DFT results

At the DFT (PBEsol) level, Ba2BiO6Ta (R-3, rhombohedral) (under an applied pressure of 6 GPa) shows a threshold energy for strong absorption (10 per micrometer) of 3.060 eV, an optical reflectivity at a wavelength of 589 nm of 19.70 %, a real part of the complex refractive index at 589 nm of 2.596, an extinction coefficient at 589 nm of 0.001, a real part of the complex refractive index at 193 nm of 1.990 and an extinction coefficient at 193 nm of 1.335.
As measured, unstrained TiO2 (anatase, I41/amd) has a refractive index of 2.6 (at 589 nm, single value). According to revM06, anatase titanium(IV) oxide (uniaxial strain ∥ [100]: -0.5%) has a threshold energy for strong absorption (10 per micrometer) of 6.200 eV, an optical reflectivity at a wavelength of 589 nm of 12.77 %, a real part of the complex refractive index at 589 nm of 2.112, an extinction coefficient at 589 nm of 0.000, a real part of the complex refractive index at 193 nm of 2.944 and an extinction coefficient at 193 nm of 0.278.
At the DFT (PBEsol) level, Ca5B3O9F (Cm) (+6.75% shear strain between [100] and [010]) shows a threshold energy for strong absorption (10 per micrometer) of 6.151 eV, an optical reflectivity at a wavelength of 589 nm of 7.990 %, a real part of the complex refractive index at 589 nm of 1.788, an extinction coefficient at 589 nm of 0.000, a real part of the complex refractive index at 193 nm of 2.377 and an extinction coefficient at 193 nm of 0.271.
According to r2SCAN+D3(BJ), Cl3H (P21/m, monoclinic) has a threshold energy for strong absorption (10 per micrometer) of 3.664 eV, an optical reflectivity at a wavelength of 589 nm of 7.873 %, a real part of the complex refractive index at 589 nm of 1.780, an extinction coefficient at 589 nm of 0.000, a real part of the complex refractive index at 193 nm of 1.935 and an extinction coefficient at 193 nm of 0.070.
Experiment gives SeO2 (P42/mbc) at ambient pressure a refractive index of 1.76 (at 589 nm). At the r2SCAN+D3(BJ) level, alpha-selenious anhydride (under an applied pressure of 1.5 GPa) shows a threshold energy for strong absorption (10 per micrometer) of 4.360 eV, an optical reflectivity at a wavelength of 589 nm of 13.81 %, a real part of the complex refractive index at 589 nm of 2.183, an extinction coefficient at 589 nm of 0.000, a real part of the complex refractive index at 193 nm of 2.003 and an extinction coefficient at 193 nm of 1.364.
Experiment gives SnTe (rock salt, Fm-3m) a refractive index of 6.5 (300 K). At the DFT (PBEsol) level, SnTe (stannous telluride) (Pnma, orthorhombic) shows a threshold energy for strong absorption (10 per micrometer) of 0.812 eV, an optical reflectivity at a wavelength of 589 nm of 63.52 %, a real part of the complex refractive index at 589 nm of 4.045, an extinction coefficient at 589 nm of 4.348, a real part of the complex refractive index at 193 nm of 0.899 and an extinction coefficient at 193 nm of 2.078.
At the DSH level, GaCl3 (gallium chloride) (P-1, triclinic) shows a threshold energy for strong absorption (10 per micrometer) of 8.120 eV, an optical reflectivity at a wavelength of 589 nm of 5.488 %, a real part of the complex refractive index at 589 nm of 1.612, an extinction coefficient at 589 nm of 0.000, a real part of the complex refractive index at 193 nm of 1.783 and an extinction coefficient at 193 nm of 0.000.
Measurements on unstrained Ge3N4 (Fd-3m) find a refractive index of 2.4 (Brillouin scattering combined with laser ultrasonics). According to mBJ, cubic spinel trigermanium tetranitride ((110)-plane biaxial strain: -0.8%) has a threshold energy for strong absorption (10 per micrometer) of 5.292 eV, an optical reflectivity at a wavelength of 589 nm of 15.78 %, a real part of the complex refractive index at 589 nm of 2.318, an extinction coefficient at 589 nm of 0.000, a real part of the complex refractive index at 193 nm of 2.962 and an extinction coefficient at 193 nm of 0.553.
At the HSE06 hybrid DFT level, Mg2AsN3 (Cmc21) (+1.12% shear strain between [100] and [001]) shows a threshold energy for strong absorption (10 per micrometer) of 5.504 eV, an optical reflectivity at a wavelength of 589 nm of 11.85 %, a real part of the complex refractive index at 589 nm of 2.050, an extinction coefficient at 589 nm of 0.000, a real part of the complex refractive index at 193 nm of 2.634 and an extinction coefficient at 193 nm of 0.617.
According to rSCAN, Ba3GeS4 (P4/mmm) has a threshold energy for strong absorption (10 per micrometer) of 1.846 eV, an optical reflectivity at a wavelength of 589 nm of 31.47 %, a real part of the complex refractive index at 589 nm of 3.413, an extinction coefficient at 589 nm of 0.668, a real part of the complex refractive index at 193 nm of 2.063 and an extinction coefficient at 193 nm of 1.152.
At the TASK level, NO5V (P4/nmm, tetragonal) shows a threshold energy for strong absorption (10 per micrometer) of 2.517 eV, an optical reflectivity at a wavelength of 589 nm of 19.17 %, a real part of the complex refractive index at 589 nm of 2.555, an extinction coefficient at 589 nm of 0.077, a real part of the complex refractive index at 193 nm of 2.265 and an extinction coefficient at 193 nm of 1.088.
According to HSE06 hybrid DFT, GePdS (Pca21, orthorhombic) ((010)-plane biaxial strain: +0.75%) has a threshold energy for strong absorption (10 per micrometer) of 1.315 eV, an optical reflectivity at a wavelength of 589 nm of 47.17 %, a real part of the complex refractive index at 589 nm of 4.796, an extinction coefficient at 589 nm of 1.649, a real part of the complex refractive index at 193 nm of 1.676 and an extinction coefficient at 193 nm of 1.834.
According to HSE06 hybrid DFT, BaHfAs2O8 (P-3m1) (on the lattice of BaHfP2O8) has a threshold energy for strong absorption (10 per micrometer) of 7.363 eV, an optical reflectivity at a wavelength of 589 nm of 7.272 %, a real part of the complex refractive index at 589 nm of 1.738, an extinction coefficient at 589 nm of 0.000, a real part of the complex refractive index at 193 nm of 2.055 and an extinction coefficient at 193 nm of 0.005.
According to DFT (PBEsol), Ag2CaS2 (P-3m1, trigonal) (under an applied pressure of 5 GPa) has a threshold energy for strong absorption (10 per micrometer) of 2.816 eV, an optical reflectivity at a wavelength of 589 nm of 25.99 %, a real part of the complex refractive index at 589 nm of 3.047, an extinction coefficient at 589 nm of 0.301, a real part of the complex refractive index at 193 nm of 2.026 and an extinction coefficient at 193 nm of 1.699.
In experiments on GeTe (R3m) at ambient pressure, the refractive index is 6 (polycrystal, 298 K, zero-frequency limit, electronic part only). According to DFT-LDA, γ-GeTe (Pnma) (at 1 GPa) (remark: doubtful: the cell's symmetry or starting geometry may have kept it from a lower structure) has a threshold energy for strong absorption (10 per micrometer) of 0.544 eV, an optical reflectivity at a wavelength of 589 nm of 81.05 %, a real part of the complex refractive index at 589 nm of 2.731, an extinction coefficient at 589 nm of 6.611, a real part of the complex refractive index at 193 nm of 1.714 and an extinction coefficient at 193 nm of 2.156.
Experiment gives unstrained SiO2 (amorphous, fused quartz) a refractive index of 1.47 (approximate). At the DFT (PBEsol) level, SiO2 (silicon(IV) oxide) (P6322, hexagonal) (uniaxial strain ∥ [11-20]: -2.4%) shows a threshold energy for strong absorption (10 per micrometer) of 7.719 eV, an optical reflectivity at a wavelength of 589 nm of 4.176 %, a real part of the complex refractive index at 589 nm of 1.514, an extinction coefficient at 589 nm of 0.000, a real part of the complex refractive index at 193 nm of 1.690 and an extinction coefficient at 193 nm of 0.003.
According to AK13, Cu2GeS4Sr (I-42m, tetragonal) has a threshold energy for strong absorption (10 per micrometer) of 2.356 eV, an optical reflectivity at a wavelength of 589 nm of 23.25 %, a real part of the complex refractive index at 589 nm of 2.862, an extinction coefficient at 589 nm of 0.034, a real part of the complex refractive index at 193 nm of 2.485 and an extinction coefficient at 193 nm of 0.966.
At the rev-vdW-DF2 level, CdGeO5Sc2 (P3m1, trigonal) shows a threshold energy for strong absorption (10 per micrometer) of 2.207 eV, an optical reflectivity at a wavelength of 589 nm of 27.23 %, a real part of the complex refractive index at 589 nm of 3.168, an extinction coefficient at 589 nm of 0.202, a real part of the complex refractive index at 193 nm of 2.106 and an extinction coefficient at 193 nm of 1.815.
When unstrained SnO2 (cassiterite, P42/mnm) is measured, the refractive index is 2.04 (at 589 nm, mean over polarisations). At the HSEsol level, α-PbO2-type SnO2 (Pbcn) (+1.2% uniaxial strain along [001]) shows a threshold energy for strong absorption (10 per micrometer) of 4.883 eV, an optical reflectivity at a wavelength of 589 nm of 10.52 %, a real part of the complex refractive index at 589 nm of 1.960, an extinction coefficient at 589 nm of 0.000, a real part of the complex refractive index at 193 nm of 2.178 and an extinction coefficient at 193 nm of 0.369.
According to LAK, Al2Ga4N5P (Cm, monoclinic) has a threshold energy for strong absorption (10 per micrometer) of 4.071 eV, an optical reflectivity at a wavelength of 589 nm of 17.78 %, a real part of the complex refractive index at 589 nm of 2.458, an extinction coefficient at 589 nm of 0.008, a real part of the complex refractive index at 193 nm of 2.919 and an extinction coefficient at 193 nm of 1.269.
According to HLE17, O6SrTeZr (P312, trigonal) (under an applied pressure of 6 GPa) has a threshold energy for strong absorption (10 per micrometer) of 4.537 eV, an optical reflectivity at a wavelength of 589 nm of 9.619 %, a real part of the complex refractive index at 589 nm of 1.899, an extinction coefficient at 589 nm of 0.000, a real part of the complex refractive index at 193 nm of 2.096 and an extinction coefficient at 193 nm of 0.485.
At the r2SCAN meta-GGA level, Lu2Mg2O5 (P63/mmc, hexagonal) shows a threshold energy for strong absorption (10 per micrometer) of 4.955 eV, an optical reflectivity at a wavelength of 589 nm of 9.760 %, a real part of the complex refractive index at 589 nm of 1.909, an extinction coefficient at 589 nm of 0.000, a real part of the complex refractive index at 193 nm of 2.181 and an extinction coefficient at 193 nm of 0.614.
At the DFT (PBEsol) level, KOsF6 (R-3) shows a threshold energy for strong absorption (10 per micrometer) of 4.259 eV, an optical reflectivity at a wavelength of 589 nm of 6.475 %, a real part of the complex refractive index at 589 nm of 1.683, an extinction coefficient at 589 nm of 0.000, a real part of the complex refractive index at 193 nm of 1.430 and an extinction coefficient at 193 nm of 0.006.
At the GW (G0W0@r2SCAN) level, 2H-YCuO2 (P63/mmc) (-3% biaxial strain in the (0001) plane) shows a threshold energy for strong absorption (10 per micrometer) of 3.784 eV, an optical reflectivity at a wavelength of 589 nm of 13.87 %, a real part of the complex refractive index at 589 nm of 2.187, an extinction coefficient at 589 nm of 0.000, a real part of the complex refractive index at 193 nm of 1.806 and an extinction coefficient at 193 nm of 0.382.
According to r2SCAN meta-GGA, wolframite-type nickel(II) molybdate has a threshold energy for strong absorption (10 per micrometer) of 2.374 eV, an optical reflectivity at a wavelength of 589 nm of 28.83 %, a real part of the complex refractive index at 589 nm of 3.299, an extinction coefficient at 589 nm of 0.243, a real part of the complex refractive index at 193 nm of 1.937 and an extinction coefficient at 193 nm of 1.280.
At the r2SCAN meta-GGA level, Cs2F6NaRh (Fm-3m, cubic) shows a threshold energy for strong absorption (10 per micrometer) of 5.601 eV, an optical reflectivity at a wavelength of 589 nm of 6.227 %, a real part of the complex refractive index at 589 nm of 1.665, an extinction coefficient at 589 nm of 0.000, a real part of the complex refractive index at 193 nm of 2.169 and an extinction coefficient at 193 nm of 0.023.
At the M06-2X level, BiCl6InRb2 (Fm-3m, cubic) shows a threshold energy for strong absorption (10 per micrometer) of 3.963 eV, an optical reflectivity at a wavelength of 589 nm of 9.792 %, a real part of the complex refractive index at 589 nm of 1.911, an extinction coefficient at 589 nm of 0.000, a real part of the complex refractive index at 193 nm of 1.046 and an extinction coefficient at 193 nm of 0.495.
According to DFT (PBEsol), AgIMg2O6 (R3, rhombohedral) has a threshold energy for strong absorption (10 per micrometer) of 3.453 eV, an optical reflectivity at a wavelength of 589 nm of 12.97 %, a real part of the complex refractive index at 589 nm of 2.075, an extinction coefficient at 589 nm of 0.287, a real part of the complex refractive index at 193 nm of 2.118 and an extinction coefficient at 193 nm of 0.558.
At the TM level, Bi4MgO8 (P-1, triclinic) shows a threshold energy for strong absorption (10 per micrometer) of 1.739 eV, an optical reflectivity at a wavelength of 589 nm of 20.64 %, a real part of the complex refractive index at 589 nm of 2.501, an extinction coefficient at 589 nm of 0.591, a real part of the complex refractive index at 193 nm of 1.799 and an extinction coefficient at 193 nm of 1.614.
At the GW (G0W0@HSE06) level, Bi6O8Se (R-3) (on the lattice of Bi6O8S) shows a threshold energy for strong absorption (10 per micrometer) of 3.575 eV, an optical reflectivity at a wavelength of 589 nm of 20.26 %, a real part of the complex refractive index at 589 nm of 2.637, an extinction coefficient at 589 nm of 0.000, a real part of the complex refractive index at 193 nm of 2.184 and an extinction coefficient at 193 nm of 1.640.
According to HSE06 hybrid DFT, SrSnO3 (strontium tin oxide) (Imma, orthorhombic) ((100)-plane biaxial strain: +2%) has a threshold energy for strong absorption (10 per micrometer) of 4.596 eV, an optical reflectivity at a wavelength of 589 nm of 9.851 %, a real part of the complex refractive index at 589 nm of 1.915, an extinction coefficient at 589 nm of 0.000, a real part of the complex refractive index at 193 nm of 2.096 and an extinction coefficient at 193 nm of 0.265.
According to r2SCAN+D3(BJ), GaAlSe2 (P-6m2) (-3% biaxial strain in the (0001) plane, other dimensions held) has a threshold energy for strong absorption (10 per micrometer) of 3.112 eV, an optical reflectivity at a wavelength of 589 nm of 24.10 %, a real part of the complex refractive index at 589 nm of 2.929, an extinction coefficient at 589 nm of 0.000, a real part of the complex refractive index at 193 nm of 2.055 and an extinction coefficient at 193 nm of 2.295.